Simulation summary

BeF2 (I-4) / DFT (r2SCAN) / crystallographic density D_x 1.41 g/cm³ / formation energy ΔE_cp relative to the most competing phases 56 meV/atom / cohesive energy (E_coh) 5.30 eV/atom; vs experiment: BeF2 (amorphous, vitreous): density = 2 g/cm³; BeF2 (phase not stated): cohesive energy = 359.4 kcal/mol, or 5.195 eV per atom
TlMnCl3 (Pnma) / r2SCAN+U / cell volume per atom 25 Å^3/atom
PdRb2S2 (Immm) / hybrid DFT (HSE06) / computed bandgap energy 2.3 eV
TiFeBe4 (P-6m2) / DFT (r2SCAN) / E_form -0.1 eV/atom
Cs2AgInBr6 (P-3m1) / HSEsol / computed bandgap energy 2.9 eV; vs experiment: Cs2AgInBr6 (Fm-3m): optical gap = 2.36 eV (powder, diffuse reflectance)
CuNi4Y (P-6m2) / DFT (PBEsol) / crystallographic density D_x 8.11 g/cm³ / total DOS at the Fermi energy 1.15 per eV per atom
Mn3TlO6 (Cm) / hybrid DFT (HSE06) / computed bandgap energy 2.0 eV
RbCs2I3 (P-3m1) / HSEsol / computed E_g^dir 4.79 eV / crystallographic density D_x 4.52 g/cm³
TiSrGeO5 (C2/c) / DFT (r2SCAN) / E_form -2.9 eV/atom
Ag7Mg5Gd4 (P-43m) / DFT (PBE) / shear modulus G 12 GPa / Young's modulus 34 GPa
Cu2BaP4 (I4/mmm) / DFT (r2SCAN) / crystallographic density D_x 4.86 g/cm³ / formation energy ΔE_cp relative to the most competing phases 46 meV/atom / cohesive energy (E_coh) 3.87 eV/atom / total DOS at the Fermi energy 0.27 per eV per atom
Be2Cs4TeS3 (Pmc21) / HSEsol / net spin moment 0.0 μB per atom
Co6Ga2Se7S2 (F222) / DFT (r2SCAN) / computed E_g^dir 0.84 eV
Cr2Pb3O8 (C2/c) / r2SCAN+U / E_form -1.6 eV/atom
ScLiCs2I6 (Fm-3m) / G0W0 from r2SCAN (with r2SCAN's spin-orbit coupling added) / computed G0W0+SOC direct band gap 4.18 eV / smallest vertical gap minus band gap by single-shot GW including spin-orbit effects 0.00 eV
Mn2TlAsTe (P4/mmm) / r2SCAN+rVV10 / E_form -0.4 eV/atom
Al2Si2O7 (P-1), no spin / DFT (r2SCAN) / computed E_g^dir 6.17 eV
MoCsF4 (P4/mmm) / DFT (r2SCAN) / largest atomic magnetic moment 1.65 Bohr magnetons / saturation magnetisation μ_0M_s 0.00 T / energy of the lowest non-ferromagnetic order relative to the ferromagnetic state -103 meV per magnetic atom
Mn2OIBr (I4mm) / DFT (r2SCAN) / E_form -1.3 eV/atom
NiAs-type CoSe (P63/mmc) / DFT (r2SCAN) / largest atomic magnetic moment 1.54 Bohr magnetons / saturation magnetisation μ_0M_s 0.53 T / magnitude of the spin polarisation of the Fermi-level density of states 6 % / energy of the lowest non-ferromagnetic order relative to the ferromagnetic state 12 meV per magnetic atom
PdClF (Pmn21) / DFT (r2SCAN) / crystallographic density D_x 5.16 g/cm³ / formation energy ΔE_cp relative to the most competing phases 69 meV/atom / cohesive energy (E_coh) 3.06 eV/atom
GeMo2Si3N8 (P3m1), gap: HSE06, wavelength: 589, thickness: 500 / an independent-particle absorption spectrum (r2SCAN, shifted to HSE06's gap) / computed optical absorption edge minus bandgap 0.67 eV / spread in the absorption edge across light polarizations 0.71 eV / abs. coeff. (589 nm) 0.00 per μm / theoretical maximum solar cell efficiency for a film 500 nm thick 9.7 % / RI at 589 nm 3.02 / birefringence value (Δn) at λ = 589 nm 0.772
K2NaAlP2 (Ibam) / the RPA on the volume (on PBEsol's orbitals) / equilibrium volume V_0 within the random phase approximation (RPA) 24.85 Å^3/atom
In2AuCuSe4 (P-42m) / r2SCAN+rVV10 / crystallographic density D_x 6.47 g/cm³ / formation energy ΔE_cp relative to the most competing phases 11 meV/atom / cohesive energy (E_coh) 3.49 eV/atom
MnSrP2 (P21/m) / DFT (r2SCAN) / E_form -1.0 eV/atom
1H-AlCaSi (P-6m2) / DFT (r2SCAN) / E_form -0.4 eV/atom
TiCdO3 (P-31c) / DFT (r2SCAN) / net spin moment 0.0 μB per atom
Th2CH3 (P-3m1) / DFT (r2SCAN) / B_0 132 GPa
CrPSe3 (C2/m) / DFT (r2SCAN) / cell volume per atom 24 Å^3/atom
Rh3Tb2Si (R-3m) / DFT (r2SCAN) / E_form -1.0 eV/atom
NiSc6Si3 (Amm2) / DFT (PBE) / E_form -0.7 eV/atom
Ir2ScLu (Fm-3m) / DFT (PBE) / shear modulus G 56 GPa / Young's modulus 150 GPa